Simulation summary

Compound	Space group	Case	Theory	Remark	Result	measured
monoclinic Ge2BiSbTe5	Cm	-	DFT-PBEsol	-	formation energy -0.1 eV per atom	-
rhombohedral Cd3Zn4Te7 (cadmium zinc telluride)	R3m	-	hybrid DFT (HSE06)	-	theoretical lowest direct bandgap 1.681 eV	-
tetragonal BaSrCa2Ni4Si4	I4mm	-	DFT (r2SCAN)	-	cell volume per atom 22 Å^3/atom	-
In2GeTe	I-42d	-	vdW-DF-cx	-	formation energy -0.1 eV per atom	-
rhombohedral GaAl3BP5	R3m	biaxial ε∥ = -1%, (0001) plane	r2SCAN+rVV10	-	cell volume per atom 18 Å^3/atom	-
tetragonal Y2TiNbSi2 (yttrium titanium niobium silicide)	P-4m2	-	PET-OMat-S (machine-learned potential)	-	lowest zone-center optical phonon frequency (negative if imaginary) 121.1 cm-1	-
tetragonal BaZnAl3 intermetallic	I4mm	-	DFT (LDA)	-	formation energy -0.3 eV per atom	-
tetragonal Sr4SbBiO	I4mm	-	hybrid DFT (HSE06)	-	theoretical band gap 1.6 eV	-
In3GaAs3Sb	Pmm2	-	hybrid DFT (HSE06)	-	lowest zone-center optical phonon frequency (negative if imaginary) 44.57 cm-1	-
tetragonal PbO (lead oxide)	I4/m	-	vdW-DF2	-	cell volume per atom 25 Å^3/atom	PbO (P4/nmm): volume 19.65 Å³/atom (30 K, diffraction)
monoclinic In3GaP2Sb2	C2	biaxial ε∥ = +1%, (100) plane	GW (G0W0@r2SCAN)	-	theoretical lowest direct bandgap 0.717 eV	-
triclinic Ga4Te5Se	P1	-	PET-OMat-S (machine-learned potential)	-	cell volume per atom 32 Å^3/atom	-
trigonal WTi3SSe7	P3m1	constrained to the WMo3SSe7 lattice	r2SCAN+D3(BJ)-ATM+SOC	-	average DOS within approximately ±0.4 eV of the Fermi level 0.272 states/eV per atom	-
tetragonal Sc4HfCd intermetallic	P4/mmm	-	DFT (r2SCAN)	-	(ρλ)_c 32.01 10⁻¹⁶ Ω m²	-
rhombohedral Sn5SiC2	R3m	-	PET-OMat-S (machine-learned potential)	-	lowest zone-center optical phonon frequency (negative if imaginary) 15.30 cm-1	-
hexagonal LiCuSe (lithium copper selenide)	P-6m2	-	DFT-PBEsol	-	lowest zone-center optical phonon frequency (negative if imaginary) 75.78 cm-1	-
Ga3AlPAs3	Pmm2	+1% biaxial strain in the (001) plane	DFT-PBEsol	doubtful	static k value 14	-
orthorhombic BaZn3O4 (barium zinc oxide)	Cmmm	-	DFT (r2SCAN)	doubtful	hole effective mass (harmonic mean over directions) 0.833 mₑ	-
orthorhombic TaVSn intermetallic	Imma	-	N12	-	cell volume per atom 17 Å^3/atom	-
Cd3Zn2Se2Te3	Imm2	-	SevenNet-0 (machine-learned potential)	-	lowest zone-center optical phonon frequency (negative if imaginary) 27.26 cm-1	-
cubic CrFe4Pd intermetallic	F-43m	-	DFT-PBEsol	doubtful	C44 130.2 GPa; maximum spin magnetic moment on a single atom 2.261 Bohr magnetons; Poisson's ratio (Voigt–Reuss–Hill average) 0.243; isotropic aggregate VP 6.155 km/s; vt (polycrystal) 3.587 km/s; Debye temperature ΘD from the average sound velocity 520.7 K	-
rhombohedral BaIrF6 (barium iridium fluoride)	R-3m	-	r2SCAN+SOC	-	total magnetic moment per atom 0.1 μB per atom	-
LaAu4Pd	F-43m	-	TM	-	formation energy -0.5 eV per atom	-
LuGaO3	R-3c	-	HISS	-	theoretical lowest direct bandgap 6.907 eV; hole effective mass (harmonic mean over directions) 1.402 mₑ	-